First-principles data

## chalcopyrite LiGaTe2 in I-42d, #122
r2SCAN meta-GGA results
calculated electronic band gap: 2.04 eV
observed: band gap 2.41 eV

## KMgAs in P4/nmm
revTPSS results
effective mass of electrons: 0.16 m_0